Calculated properties

Task: estimate the r²SCAN result for monoclinic TcK3N3 in P21/c, no. 14.
Answer: atomic volume 19 Å^3/atom

As measured, Sc2O2S (P63/mmc) has a volume of 13.43 Å³/atom (diffraction).
Task: estimate the r²SCAN result for hexagonal scandium oxysulfide in P63/mmc, no. 194.
Answer: atomic volume 14 Å^3/atom

Task: estimate the r²SCAN result for orthorhombic Ga2Mg4Y in Cmmm, no. 65.
Answer: atomic volume 22 Å^3/atom

When Sn3Hf5 (P63/mcm) is measured, the volume is 21.79 Å³/atom (diffraction).
Q: What does r²SCAN give for hexagonal Sn3Hf5 in P63/mcm, no. 193?
A: The atomic volume is 22 Å^3/atom.

When ScK3Si2O7 (P63/mmc) is measured, the volume is 14.28 Å³/atom (diffraction).
Q: What does r2SCAN+rVV10 give for hexagonal ScK3Si2O7 in P63/mmc, no. 194?
A: The atomic volume is 14 Å^3/atom.

Q: What does r²SCAN give for tetragonal Zn9Au2Na in I41/amd, no. 141?
A: The atomic volume is 16 Å^3/atom.

Q: What does r2SCANh give for La17Bi6InO36 in P1?
A: The atomic volume is 18 Å^3/atom.

Experimentally, Ni3V2O8 (Cmce) has a volume of 10.65 Å³/atom (diffraction).
Task: estimate the HSE result for orthorhombic nickel orthovanadate in Cmce, no. 64.
Answer: atomic volume 11 Å^3/atom

Q: What does r2SCAN+rVV10 give for monoclinic Hg2CaTe3 in Cc, no. 9?
A: The atomic volume is 32 Å^3/atom.

Q: What does r²SCAN give for hexagonal GaEuSi in P-6m2, no. 187?
A: The atomic volume is 22 Å^3/atom.

Task: estimate the r²SCAN result for AlTa2O6 in P42/mnm.
Answer: atomic volume 11 Å^3/atom

Q: What does r²SCAN give for Sc4RuCu3 in Im-3m?
A: The atomic volume is 17 Å^3/atom.